DFT results

Formula, Space group, Case, experiment, Method, Volume [Å³ per atom]
rhombohedral AgLiKAs, "R3m, #160", -, -, DFT (PBEsol), 25.0
orthorhombic VNb3, "Cmcm, #63", uniaxial strain ε = -1% along [001], -, r2SCAN meta-GGA, 16.8
Co5Pt4Ni, P3m1, -, -, MACE-MPA-0 (machine-learned potential), 13.3
rhombohedral Hg3Mg2SSe4, "R3m, #160", -, -, r2SCAN meta-GGA, 27.6
orthorhombic Al2In3AsSb4, "Imm2, #44", -, -, DFT (PBEsol), 31.0
trigonal Zr4S2Se5Te, "P3m1, #156", -, -, optPBE-vdW, 26.5
hexagonal CdAuHf4C2, "P-6m2, #187", -, -, MACE-MPA-0 (machine-learned potential), 17.1
hexagonal ZnAuPt2Ba4, "P-6m2, #187", +0.8% isotropic strain within the (11-20) plane, -, r2SCAN meta-GGA, 39.9
tetragonal Pb3InAg4Ba2, "P-4m2, #115", -, -, PET-OMAD-S (machine-learned potential), 27.2
tetragonal PbAgOBr, "P4/nmm, #129", at 4 GPa, -, r2SCAN+rVV10, 22.5
monoclinic Co5RuMoW, "C2, #5", uniaxial strain ε = -0.8% along [010], -, r2SCAN meta-GGA, 11.7
cubic Cr5MgSe8, "F-43m, #216", -, -, r2SCAN meta-GGA, 21.6
rhombohedral Al2Sc2YN5, "R3m, #160", -, -, DFT (PBEsol), 10.7
tetragonal WMoNb2O10, "P-4m2, #115", -, -, DFT (PBEsol), 14.0
orthorhombic GaCa, "Pnma, #62", -, -, r2SCAN meta-GGA, 26.3
monoclinic Al4Cu2TaNb, "C2, #5", -, -, BEEF-vdW, 15.4
orthorhombic Ge4S3Te, "Amm2, #38", -, -, PET-MAD-S 1.6 (machine-learned potential), 22.6
LiLuCl4, I41/a, -1.2% biaxial strain in the (100) plane, -, MACE-MPA-0 (machine-learned potential), 22.1
Sn4Zn4Te3Se5, Cm, -, -, r2SCAN+rVV10, 28.4
monoclinic AlGa2B2As5, "Cm, #8", -, -, MACE-MPA-0 (machine-learned potential), 19.4
ilmenite cadmium titanium oxide, -, at 6 GPa, CdTiO3 (R-3) at ambient pressure: volume 11.85 Å³/atom (diffraction), PET-OMat-S (machine-learned potential), 11.8
cubic BiSnSrBaO6, "F-43m, #216", -, -, r2SCAN-L, 15.3
tetragonal Fe2YGeP, "I4mm, #107", -, -, MACE-MPA-0 (machine-learned potential), 14.7
triclinic C8H20Cu2I2N4S4, "P-1, #2", -0.75% isotropic strain within the (010) plane, "unstrained C8H20Cu2I2N4S4 (P-1): volume 12.75 Å³/atom (296 K, diffraction)", HSE06+D3, 12.3
monoclinic molybdenum tetrabromide, "C2/m, #12", uniaxial strain ε = -0.8% along [001], -, r2SCAN+rVV10, 27.1
rhombohedral Pt2PdSb2, "R-3m, #166", uniaxial strain ε = -2% along [11-20], -, DFT (PBEsol), 19.4
triclinic SnZn2GeP4, "P1, #1", -, -, DFT (PBEsol), 21.0
InGa4AlN6, P3, -, -, GFN1-xTB (tight binding), 13.4
tetragonal carbon dioxide, "P4_2/mnm, #136", at 1.5 GPa, "CO2 (Pa-3) at ambient pressure: volume 14.82 Å³/atom (150 K, diffraction)", HSE06+D3, 13.2
monoclinic Rh3IrMo8Nb4, "Cm, #8", -, -, HSE06 hybrid DFT, 15.6
cubic Ag7Ir, "Fm-3m, #225", -, -, SevenNet-l3i5 (machine-learned potential), 17.7
Hf3S4Te2, C2/m, -, -, r2SCAN+D3(BJ), 26.4